Q: What does SevenNet-l3i5 (machine-learned potential) give for HfNi₄Pt (space group F-43m, #216)?
A: The longitudinal wave velocity of the polycrystalline aggregate is 4.709 km/s, the transverse acoustic velocity vT in polycrystalline form is 2.282 km/s and the Debye temperature ΘD from the average sound velocity is 326.3 K.

Task: estimate the optB88-vdW result for CdMgS₂SeZn (space group C2, #5).
Answer: hole eff. mass (directional harmonic avg.) 0.427 m₀

As measured, unstrained Sr2Ta2O7 (Cmcm) has a band gap of 4.6 eV (powder).
Task: estimate the HSE result for Sr2Ta2O7 (space group Cmcm) (+2.25% shear strain between [100] and [001]).
Answer: theoretical smallest direct gap 4.409 eV

Task: estimate the HSE result for CdVPd2 (space group P4/mmm) (on the lattice of MgVPd2).
Answer: theoretical E_gap 0.00 eV

Q: What does LDA give for Au3In2Sn (space group R32)?
A: The DOS near EF (about ±0.2 eV) is 0.393 states/eV per atom.

Q: What does HSE give for HfZn₂Zr₃ (space group P4mm, #99) (on the lattice of HfZr3Cu2)?
A: The theoretical E_gap is 0.00 eV.

Task: estimate the PET-OMat-S (machine-learned potential) result for Pb3S2Se (space group C2/c).
Answer: ΔHf -0.55 eV atom⁻¹

In the lab, unstrained Sb2Se2Te (R3m) shows a volume of 28.79 Å³/atom (diffraction).
Task: estimate the rVV10 result for Sb₂Se₂Te (space group R3m, #160) (-1% uniaxial strain along [0001]).
Answer: atomic volume 29.9 Å^3/atom

Task: estimate the r2SCAN+rVV10 result for Ag₂Cu₂YZn₂ (space group Imm2, #44).
Answer: DOS near EF (about ±0.4 eV) 0.406 states/eV per atom and E_mix (ref. YCu₄Zn₂ and YAg₄Zn₂, both I4/mmm) 30.63 meV atom⁻¹

Task: estimate the r²SCAN result for Al₂C₄Ti₃V₃ (space group P-3m1, #164).
Answer: DOS near EF (about ±0.4 eV) 0.393 states/eV per atom

Q: What does GGA-PBEsol give for Au₂In₂PdSb (space group R3m, #160)?
A: The ΔHf is -0.15 eV atom⁻¹.

Task: estimate the HSE result for BaGe₂PdSi (space group I4mm, #107) (+1% biaxial strain in the (100) plane) (remark: without LO-TO splitting).
Answer: highest Γ-point phonon frequency 263 cm-1

Q: What does LDA give for CaMgSe₂ (space group R3m, #160)?
A: The atomic volume is 22.1 Å^3/atom.

Task: estimate the HISS result for GaTa₃ (space group P4/mmm, #123) (remark: doubtful).
Answer: mean Fermi velocity ⟨vF⟩ 3.726 10⁵ m/s

Q: What does r²SCAN give for AgTaW2Mo4 (space group P4/mmm)?
A: The DOS near EF (about ±0.2 eV) is 0.654 states/eV per atom.

Q: What does HSE give for Ti2Cu3Ga (space group P4/mmm)?
A: The atomic volume is 14.2 Å^3/atom.

Q: What does LDA give for AlB₄N₅ (space group I-4m2, #119)?
A: The theoretical E_gap is 3.19 eV.

Experimentally, InGaZnO4 (amorphous) has a density of 5.9 g/cm³ (film, X-ray reflectivity).
Q: What does r²SCAN give for IGZO (space group R3m, #160) (-1.5% uniaxial strain along [11-20])?
A: The unit cell dimension a is 3.314 Å, the c is 25.87 Å, the density is 6.425 g cm⁻³, the average nearest-neighbor distance is 1.978 Å, the minimum distance from O to its nearest neighbors is 1.901 Å and the first-shell O bond distance (max.) is 2.199 Å.

Q: What does MACE-MPA-0 (machine-learned potential) give for CaPtSi (space group P4/nmm)?
A: The compression modulus is 73 GPa.

Task: estimate the vdW-DF3-opt2 result for AlHgIS (space group P3m1, #156).
Answer: theoretical smallest direct gap 0.535 eV

Task: estimate the GGA-PBEsol result for Cd₂MgS₂Te (space group Imm2, #44).
Answer: atomic volume 26.9 Å^3/atom

Q: What does PET-MAD-S 1.6 (machine-learned potential) give for CTeZr₂ (space group P6₃/mmc, #194)?
A: The Hill-averaged shear modulus GH is 89.49 GPa, the VRH Young's modulus is 218.2 GPa, the elastic modulus C11 is 237.6 GPa, the elastic modulus C12 is 65.32 GPa, the elastic modulus C13 is 79.91 GPa and the elastic modulus C33 is 241.9 GPa.

Q: What does rev-vdW-DF2 give for In₈PbSn (space group C2/m, #12)?
A: The theoretical E_gap is 0.00 eV.

As measured, PbTiO3 (tetragonal, P4mm) has a highest zone-centre phonon of 794 cm⁻¹ (single crystal, A1(LO3) mode, Raman).
Task: estimate the HSE result for cubic PbTiO3 (space group Pm-3m) (remark: without LO-TO splitting).
Answer: highest Γ-point phonon frequency 487 cm-1

Experimentally, MgGeN2 (Pna21) has a band gap of 4.28 eV (film, optical transmittance).
Task: estimate the N12-SX result for magnesium germanium nitride (space group R3m, #160) (+1% biaxial strain in the (10-10) plane).
Answer: theoretical E_gap 1.60 eV

Task: estimate the GGA-PBEsol result for W3Ru (space group Pm-3m).
Answer: theoretical E_gap 0.00 eV

Task: estimate the rVV10 result for SnTi (space group P6₃/mmc, #194).
Answer: DOS near EF (about ±0.2 eV) 0.646 states/eV per atom and mean Fermi velocity ⟨vF⟩ 2.794 10⁵ m/s

Task: estimate the GFN1-xTB (tight binding) result for AlGa3PAs2Sb (space group P1).
Answer: compression modulus 62 GPa

Task: estimate the PET-OMat-S (machine-learned potential) result for PtPdCoNi (space group Imma).
Answer: Debye temperature ΘD from the average sound velocity 360.8 K

Q: What does PET-OMAD-S (machine-learned potential) give for NbRhAg2 (space group P4/mmm) (on the lattice of NbRhCo2)?
A: The elastic modulus C44 is 257.0 GPa, the Voigt-Reuss-Hill Poisson ratio ν_VRH is 0.398, the longitudinal wave velocity of the polycrystalline aggregate is 7.030 km/s, the transverse acoustic velocity vT in polycrystalline form is 2.895 km/s and the Debye temperature ΘD from the average sound velocity is 420.2 K.

Task: estimate the rMS-RPBEl result for Cl₂I₄Rb₂Zr (space group C2/m, #12) (+0.5% biaxial strain in the (001) plane).
Answer: theoretical smallest direct gap 2.353 eV

Q: What does r2SCAN+rVV10 give for AtH₂Na₃ (space group I4/mmm, #139)?
A: The hole eff. mass (directional harmonic avg.) is 0.981 m₀.